Calculated properties

Crystal, Space group, System, Theory, Remark, Result, measured
NaCl-type SrO(110) surface, -, 7.2 Å film, GGA-PBEsol, -, nearest-neighbor distance averaged over all atoms 2.371 angstrom; vertical distance between the film's topmost and bottommost nuclei 5.290 angstrom; shortest interatomic contact 2.365 angstrom, -
SiO2, -, "thin (0001)-oriented layer, about 7 Å thick, with Se for the outermost O", HSE06@PBE, -, computed bandgap 3.45 eV, -
Zn3CdTeSe2S, Cm, -, PET-OMAD-S (machine-learned potential), -, polycrystalline transverse sound velocity 2.082 km s⁻¹; θD^el 239.9 K, -
fcc La, Fm-3m, "(001) surface, 7.7 Å film", r2SCAN+D3(BJ), -, computed bandgap 0.00 eV, "bulk La (Fm-3m): band gap 0 eV (a metal, no gap)"
PdNiSi2, Pmn21, "(010) surface, 16.1 Å film", vdW-DF2, doubtful: it includes the strain energy of another functional's geometry, γ_surf 1.14 J m⁻², -
TaMoCN, P-6m2, -, GGA-PBE, -, electronic density of states near the Fermi level (within about 0.2 eV) 0.477 states/eV per atom; average vF 4.967 10⁵ m/s, -
ordered AlSb0.5As0.5, P-4m2, -, HSE06@PBE, -, computed bandgap 1.29 eV, -
Li4GeSiS6(010) surface, Cm, 17.7 Å film, GGA-PBE, -, nearest-neighbor distance averaged over all atoms 2.247 angstrom; vertical distance between the film's topmost and bottommost nuclei 15.71 angstrom; shortest interatomic contact 2.084 angstrom, -
LaGaAl, -, "(100) film, about 13 Å thick (on the ordered crystal's own axes), with In for the outermost Al", vdW-DF-C09, -, electronic density of states near the Fermi level (within about 0.2 eV) 0.941 states/eV per atom, -
3R-CuInO2, -, "mercury incorporated on the indium sublattice, 1 in 7", GGA-PBE, doubtful: it includes the strain energy of another functional's geometry, substitution energy E_sub 3.54 eV, -
Pd(111) surface, Fm-3m, 8.9 Å film, LDA (VWN), -, electronic density of states near the Fermi level (within about 0.2 eV) 2.185 states/eV per atom, -
Ti3NbAl2C2, P3m1, "neutral antisite aluminum on the carbon sublattice (next to 3 Nb and 3 Ti), 32-atom cell", DFT-LDA, -, electronic density of states near the Fermi level (within about 0.4 eV) 0.411 states/eV per atom, -
ordered AlP0.5As0.5(11-20) surface, R3m, 6.0 Å film, PBE+D3, -, computed bandgap 0.31 eV, -
TiGe2O6(001) surface, C2, 5.9 Å film, GGA-PBE, doubtful, nearest-neighbor distance averaged over all atoms 1.715 angstrom; vertical distance between the film's topmost and bottommost nuclei 4.639 angstrom; shortest interatomic contact 1.646 angstrom, -
WGeSi(110) surface, I4mm, 6.9 Å film, GGA-PBE, -, electronic density of states near the Fermi level (within about 0.2 eV) 0.666 states/eV per atom, -
alpha-TiAu, -, "neutral gold vacancy defect, 32-atom cell, Au-rich", PET-OMAD-S (machine-learned potential), -, E_f 1.96 eV, -
hexagonal diamond Si, P63/mmc, "gallium on a lattice site, 6.25% Ga", GGA-PBEsol, -, computed occupied-unoccupied gap 0.000 eV, -
Ag3CuSn2, Immm, -, PET-OMat-S (machine-learned potential), -, mean atomic volume 20.0 Å^3/atom, -
ordered Mg0.5Hg0.5S, R3m, -, PET-OMat-S (machine-learned potential), -, c44 15.16 GPa, -
Au4Br3Cl, Imm2, -, PBE+D3(BJ), -, mean separation ⟨d⟩ between bromine and its 2 closest neighbors 2.431 angstrom, -
face-centered cubic Ti, -, -, GGA-PBEsol, -, mean atomic volume 16.7 Å^3/atom, Ti (P63/mmc): volume 17.64 Å³/atom (diffraction)
CoNiB, Fmmm, -, GGA-PBEsol, -, mean atomic volume 8.4 Å^3/atom, -
chalcopyrite NaPN2(110) surface, I-42d, 10.5 Å film, HSE06+D3(BJ)-ATM, -, conduction band minimum below the vacuum level 1.73 eV, -
SnSi7, Cm, -, PET-MAD-S 1.6 (machine-learned potential), -, largest normal-mode wavenumber at the simulation cell's Brillouin-zone center 489.8 1/cm; mixing energy relative to Si and Sn in the P63/mmc structure 81.71 meV atom⁻¹, -